Experimentally, unstrained ZnTiO3 (R-3) has a band gap of 3.1 eV.
Task: estimate the B3LYP result for ilmenite-type zinc metatitanate (+0.75% uniaxial strain along [0001]).
Answer: calculated direct gap E_g,dir 5.037 eV

Task: estimate the GGA-PBEsol result for ordered Ga₀.₅Al₀.₅N [R-3m, No. 166] (+4.5% shear strain between [0001] and [1-100]).
Answer: calculated direct gap E_g,dir 2.446 eV

Task: estimate the HSE result for ordered In₀.₂Ga₀.₈P₀.₆As₀.₄ [Imm2, No. 44].
Answer: calculated direct gap E_g,dir 1.729 eV

Task: estimate the GW (G0W0@HSE06) result for Cd2ZnO3 [Cc].
Answer: calculated direct gap E_g,dir 1.324 eV

Task: estimate the revPBE0+SOC result for Sn₇STe₆ [R-3m, No. 166] (remark: doubtful: the gap is so narrow that the bands may be crossed or inverted).
Answer: calculated direct gap E_g,dir 0.117 eV

Task: estimate the HSE result for ordered CsNa₀.₅Li₀.₅Te₀.₂₅Se₀.₇₅ [Fmm2, No. 42] (at 1.5 GPa).
Answer: calculated direct gap E_g,dir 3.392 eV

Q: What does r²SCAN+D3(BJ) give for Hf3Sn2S5Se5 [P3m1]?
A: The calculated direct gap E_g,dir is 1.578 eV.

Task: estimate the GGA-PBEsol result for SrLa₂S₂F₄ [I4/mmm, No. 139] (+0.5% biaxial strain in the (001) plane).
Answer: calculated direct gap E_g,dir 1.702 eV

Task: estimate the HSE result for ordered InP₀.₇₅Sb₀.₂₅ [Pmm2, No. 25] (on the lattice of In4As3Sb).
Answer: calculated direct gap E_g,dir 0.188 eV

Q: What does SCAN give for ScCu3In2O6 [P-3m1]?
A: The calculated direct gap E_g,dir is 1.363 eV.

Q: What does r²SCAN+D4 give for ordered CsAcSe₀.₅S₁.₅ [Pm, No. 6] (+0.8% uniaxial strain along [100])?
A: The calculated direct gap E_g,dir is 2.920 eV.

Experimentally, unstrained ZnIn2Se4 (alloy, I-42m) has a smallest direct gap of 1.82 eV.
Q: What does evGW0@PBEsol give for ZnIn₂Se₄ (zinc indium selenide) [P-42m, No. 111] (-1% biaxial strain in the (001) plane)?
A: The calculated direct gap E_g,dir is 1.829 eV.

Q: What does N12-SX give for K₂HfF₄BrCl [Cm, No. 8]?
A: The calculated direct gap E_g,dir is 6.767 eV.

Task: estimate the DSH result for BaCdW₂O₈ [I-4m2, No. 119].
Answer: calculated direct gap E_g,dir 6.587 eV

Q: What does optB88-vdW give for YHCl2 [P63/mmc]?
A: The calculated direct gap E_g,dir is 4.121 eV.

Q: What does DFT-LDA give for ordered Cs₁.₅Li₁.₅P [R-3m, No. 166] (on the lattice of Cs3Li3As2)?
A: The calculated direct gap E_g,dir is 1.579 eV.